First-principles data

Calculations on MgHfTiO5 (Cmc2_1, orthorhombic) (+1.6% biaxial strain in the (001) plane) with DFT (r2SCAN) yield an average volume per atom of 12.5 Å^3/atom.

Calculations on MoCo3 (R-3m, rhombohedral) with MACE-MPA-0 (machine-learned potential) yield an average volume per atom of 11.6 Å^3/atom. Measurements on MoCo3 (P63/mmc) find a volume of 11.69 Å³/atom (diffraction).

Calculations on Ta2Nb3Ti2 (R-3m, rhombohedral) with DFT (PBEsol) yield an average volume per atom of 17.2 Å^3/atom.

Calculations on InGaWO6 (P-31c, trigonal) (-1% uniaxial strain along [0001]) with DFT (r2SCAN) yield an average volume per atom of 11.4 Å^3/atom.

With DFT (r2SCAN), we obtain for CsNa2VO4 (I-42m, tetragonal) an average volume per atom of 16.8 Å^3/atom.

Calculations on Hf2Mn (I4/mmm, tetragonal) with DFT (r2SCAN) yield an average volume per atom of 17.8 Å^3/atom.

With PET-MAD-S 1.6 (machine-learned potential), we obtain for IrInS4 (P2/m, monoclinic) an average volume per atom of 19.6 Å^3/atom.

Calculations on 2H-barium nickelate (P6_3/mmc, hexagonal) with DFT (PBEsol) yield an average volume per atom of 12.9 Å^3/atom. Experiment gives it a volume of 13.20 Å³/atom (diffraction).

With ADP (force field), we obtain for Ta7Cu6 (R-3m, rhombohedral) (+1% biaxial strain in the (0001) plane) an average volume per atom of 15.8 Å^3/atom.

With DFT (PBEsol), we obtain for MnO (R-3m) (-3.6% biaxial strain in the (0001) plane) an average volume per atom of 10.1 Å^3/atom. In experiments on unstrained MnO (Fm-3m), the volume is 10.96 Å³/atom (diffraction).

Calculations on copper antimony disulfide (CuSbS2) (Pnma, orthorhombic) (at 3 GPa) with hybrid DFT (HSE06) yield an average volume per atom of 19.8 Å^3/atom. Experimentally, CuSbS2 (Pnma) at ambient pressure has a volume of 20.69 Å³/atom (diffraction).

With DFT (r2SCAN), we obtain for AlBPSb (Pm, monoclinic) (-2% biaxial strain in the (001) plane) an average volume per atom of 18.8 Å^3/atom.

With hybrid DFT (HSE06), we obtain for BaLaNO (R3m, rhombohedral) an average volume per atom of 19.7 Å^3/atom.

Calculations on In3GaSb4 (I-42m, tetragonal) (-2% uniaxial strain along [110]) with PET-MAD-S 1.6 (machine-learned potential) yield an average volume per atom of 33.1 Å^3/atom.

Calculations on CdSn3Se4 (R-3m, rhombohedral) with PET-OMAD-S (machine-learned potential) yield an average volume per atom of 25.3 Å^3/atom.

With MACE-MPA-0 (machine-learned potential), we obtain for CGeSi3 (C2/m, monoclinic) (at 16 GPa) an average volume per atom of 14.2 Å^3/atom.

Calculations on NbV2Si (Ama2, orthorhombic) with DFT (r2SCAN) yield an average volume per atom of 14.1 Å^3/atom.

Calculations on FeAu5Ag2 (I4/mmm, tetragonal) with r²SCAN+rVV10 yield an average volume per atom of 16.6 Å^3/atom.

With rVV10, we obtain for C6H10Br2HgN2S4 (P-1, triclinic) (at 1.5 GPa) an average volume per atom of 12.8 Å^3/atom. When C6H10Br2HgN2S4 (P-1) at ambient pressure is measured, the volume is 14.02 Å³/atom (293 K, diffraction).

Calculations on ScAl2B5N8 (P3m1, trigonal) with r²SCAN+D3(BJ)-ATM yield an average volume per atom of 10.8 Å^3/atom.

With SevenNet-0 (machine-learned potential), we obtain for FeCuGa2 (P4/mmm) an average volume per atom of 13.0 Å^3/atom.

With PET-OMat-S (machine-learned potential), we obtain for CeAuGe (P6_3mc, hexagonal) an average volume per atom of 23.0 Å^3/atom. When CeAuGe (P63mc) is measured, the volume is 22.79 Å³/atom (diffraction).

With PET-OMat-S (machine-learned potential), we obtain for Cu3Au-type Ni3In an average volume per atom of 13.0 Å^3/atom.

With EAM (force field), we obtain for Fe5Pt4Pd (Pmmm, orthorhombic) an average volume per atom of 12.9 Å^3/atom.